| Crystal | Space group | Case | Theory | Remark | Result | measured |
|---|---|---|---|---|---|---|
| ordered InP0.4As0.6 | I-4m2 | - | GFN1-xTB (tight binding) | - | elastic constant C44 22.62 GPa; VRH Poisson's ratio 0.361; Vickers hardness (empirical model) 2.702 GPa; speed of sound (longitudinal, polycrystalline) 3.976 km/s; transverse sound velocity vt of the polycrystalline aggregate 1.854 km/s; Debye characteristic temperature from elastic data 206.0 K | - |
| CaAuO2 | C2/m | - | WC | - | hole effective mass (harmonic mean over directions) 0.619 m0 | - |
| ordered Mg0.25Zn0.75Se0.5Te0.5 | P3m1 | - | DFT (PBEsol) | - | Debye characteristic temperature from elastic data 225.9 K | - |
| CdZn3Mg2Se4Te2 | P1 | - | PET-OMAD-S (machine-learned potential) | - | ΔHf -0.72 eV atom⁻¹ | - |
| PbGe5SiC | Pmm2 | - | r2SCAN+SOC | doubtful: it includes the strain energy of another functional's geometry | ΔHf 0.37 eV atom⁻¹ | - |
| chalcopyrite copper indium ditelluride | - | - | HSE06 hybrid DFT | - | volume 30.6 Å³/atom | volume 29.33 Å³/atom (diffraction) |
| ScNi4Al | Cmmm | - | DFT (PBEsol) | - | volume 12.9 Å³/atom | - |
| SnGe4Se6 | C2/m | - | DFT (PBEsol) | - | ΔHf -0.26 eV atom⁻¹ | - |
| BaSr3S4 | P4/mmm | - | PET-OMAD-S (machine-learned potential) | - | volume 28.1 Å³/atom | - |
| RhLiNa2H6 | P-3m1 | -1.6% equibiaxial strain in (0001) | AM05 | - | volume 11.4 Å³/atom | - |
| Ba2SiSe5 | Cm | - | HISS | - | calculated band-gap energy 2.24 eV | - |
| NiPt2Ti | I-4m2 | - | r2SCAN meta-GGA | - | basal-plane ρe-ph at 300 K 25.74 uOhm cm; 300 K lattice-scattering resistivity along c 16.06 uOhm cm; e-ph coupling constant 0.258; electron mean free path (EMFP) at 300 K 7.893 nm | - |
| SnLa2SrO6 | R-3 | - | r2SCAN meta-GGA | - | static dielectric constant κ 19.7 | - |
| InGeS3 | P-31m | - | r2SCAN+D3(BJ) | - | calculated Eg^dir 2.176 eV | - |
| ordered HfS1.5Te0.5 | Pm | - | optB88-vdW | - | ΔHf -1.65 eV atom⁻¹ | - |
| SnGe4O9 | C2 | - | HISS | - | volume 12.7 Å³/atom | - |
| zinc monoxide | P63mc | -0.5% equibiaxial strain in (11-20) | GW (G0W0@r2SCAN) | - | calculated band-gap energy 2.22 eV | unstrained ZnO (phase not stated): band gap 3.4 eV (Zn-excess phosphor) |
| K6Zn3O | C2/m | - | HSE03 | - | calculated band-gap energy 0.00 eV | - |
| Hg3PbS2Te2 | R3m | - | PET-MAD-S 1.6 (machine-learned potential) | - | volume 32.8 Å³/atom | - |
| KSrP | F-43m | - | DFT (PBEsol) | doubtful | hole effective mass (harmonic mean over directions) 1.311 m0 | - |
| CdRb2Br4 | I4/mmm | - | MACE-MPA-0 (machine-learned potential) | - | volume 39.3 Å³/atom | - |
| Sn2Pb3MgTe6 | C2/m | - | HSE06 hybrid DFT | doubtful: it includes the strain energy of another functional's geometry | ΔHf -0.47 eV atom⁻¹ | - |
| ScGeO | P4/nmm | - | optB86b-vdW | - | volume 14.4 Å³/atom | - |
| ZrLaN2 | R-3m | - | MACE-MPA-0 (machine-learned potential) | without LO-TO splitting | highest optical phonon frequency at Γ 491 cm⁻¹ | - |
| Heusler InAu2Hf | - | - | AM05 | - | volume 18.6 Å³/atom | volume 17.28 Å³/atom (diffraction) |
| Sn2RbCsO3 | R-3m | at a pressure of 4.5 GPa | DD-r2SCANH | - | calculated Eg^dir 1.938 eV | - |
| zinc germanium diphosphide | P-4m2 | +2% equibiaxial strain in (001) | HSE06 hybrid DFT | - | calculated band-gap energy 0.87 eV | unstrained ZnGeP2 (I-42d): band gap 2.2 eV |
| ordered Sr0.5Ca0.5Br2 | Cmmm | - | HSE06 hybrid DFT | - | calculated Eg^dir 5.478 eV | - |
| Ir2ZnGa | I4/mmm | - | DFT-LDA | - | electronic DOS in a window of about ±0.4 eV centered on the Fermi energy 0.307 states/eV per atom | - |
| Zr2AgAuZn2 | P-6m2 | at 7.5 GPa | DFT (PBEsol) | without LO-TO splitting | highest optical phonon frequency at Γ 252 cm⁻¹ | - |
| FeIn3 | P42/mnm | - | PET-OMat-S (machine-learned potential) | - | ΔHf 0.04 eV atom⁻¹ | - |
| HfTaNbC3 | P3m1 | - | DFT (PBEsol) | without LO-TO splitting | highest optical phonon frequency at Γ 657 cm⁻¹ | - |